Calculated properties

Compound & Space group & Case & observed & Method & Result \\
\hline
alpha-GaF3 & - & - & a = 5.012, c = 12.99 Å (293 K, diffraction) & HSE06 & length of lattice vector a 5.091 angstrom; cell length c 13.095 angstrom \\
zinc-blende BeS & F-43m & - & - & vdW-DF3-opt2 & average volume per atom 14 Å^3/atom \\
beta-NaFeO2-type GaLiS2 & - & - & - & optB88-vdW & formation energy -1.1 eV atom⁻¹ \\
beta-SrCN2 & R-3m, #166 & - & - & revTPSS & computed VBM–CBM gap 3.5 eV \\
chalcopyrite SnCdAs2 & I-42d, #122 & - & band gap 0.26 eV & OFR2 & computed VBM–CBM gap 0.0 eV \\
BaTe4O9 & C2/c, #15 & - & volume 16.88 Å³/atom (293 K, diffraction) & r2SCAN & average volume per atom 17 Å^3/atom \\
Pd & Fm-3m & - & a = 3.891 Å (fcc) & r2SCAN & length of lattice vector a 3.915 angstrom \\
delta′-LiAl3 & Pm-3m & - & - & r²SCAN0 & compression modulus 72 GPa \\
zinc-blende InP & F-43m, #216 & - & formation enthalpy -75 kJ/mol, or -0.39 eV/atom (298 K, thermochemical tables) & revPBE & formation energy -0.2 eV atom⁻¹ \\
Bi2SrO6 & P-31m, #162 & r2SCAN-optimized structure & optical gap 2.0 eV (diffuse reflectance) & evGW0 & computed VBM–CBM gap 3.3 eV \\
SrCrO4 & P21/c & - & a = 7.065, b = 7.376, c = 6.741 Å (monazite-type, P21/n setting, powder XRD, on the paper's own axes) & BEEF-vdW & length of lattice vector a 6.898 angstrom; b-axis lattice constant 7.551 angstrom; cell length c 8.770 angstrom; crystallographic angle β 126.26 ° \\
pyrite-type OsSe2 & - & - & volume 17.52 Å³/atom (diffraction) & PBE+D3 & average volume per atom 18 Å^3/atom \\
CsH2PO4 & P21/m & - & a = 7.912, b = 6.383, c = 4.882 Å (295 K, on the paper's own axes) & vdW-DF3-opt2 & length of lattice vector a 4.912 angstrom; b-axis lattice constant 6.222 angstrom; cell length c 7.820 angstrom; crystallographic angle β 108.53 ° \\
SmPd2Al3 & P6/mmm & - & a = 5.413, c = 4.2 Å (diffraction) & revPBE+D3 & length of lattice vector a 5.342 angstrom; cell length c 4.178 angstrom \\
eskolaite (Cr2O3) & - & - & shear modulus 129 GPa, Young's modulus 276 GPa (possibly elevated), Poisson's ratio 0.266 (isotropic average of measured elastic constants), C11 374 GPa (single crystal), C12 148 GPa (single crystal), C13 175 GPa (eskolaite, 298 K) & PBEsol & aggregate shear modulus 97.0 GPa; effective isotropic Young modulus Y 254 GPa; ν_iso 0.308; elastic stiffness constant C11 306 GPa; elastic stiffness constant C12 139 GPa; elastic stiffness constant C13 192 GPa \\
Au2Sc & I4/mmm, #139 & - & a = 3.508, c = 8.725 Å (MoSi2 type) & PBEsol & length of lattice vector a 3.509 angstrom; cell length c 8.689 angstrom \\
1T-VSe2 & - & - & - & r2SCAN & spin moment at the V site 1.25 μB \\
ferruccite (NaBF4) & Cmcm, #63 & - & formation enthalpy -1844.7 kJ/mol (298 K) & PBE0 & formation energy -3.1 eV atom⁻¹ \\
AlNbNi2 & Fm-3m, #225 & - & - & vdW-DF2 & formation energy -0.4 eV atom⁻¹ \\
Mn2BaP2 & I4/mmm, #139 & - & ordered moment 4.2 μB (ThCr2Si2-type tetragonal, powder, for Mn, neutron diffraction) & HSE06 & spin moment at the Mn site 4.10 μB \\
CdCl2-type CoCl2 & R-3m, #166 & - & a = 3.54 Å (CdCl2 type) & BEEF-vdW & length of lattice vector a 3.608 angstrom; cell length c 18.113 angstrom \\
Nb & Im-3m & - & - & optB88-vdW & net spin moment 0.0 μB per atom \\
Tl2Te & C2/c, #15 & - & - & r²SCAN+rVV10 & computed VBM–CBM gap 0.7 eV \\
Na2Ta4O11 & R-3c & on the r2SCAN structure & band gap 4.1 eV (powder, UV-vis diffuse reflectance) & r²SCAN0 & computed VBM–CBM gap 6.1 eV \\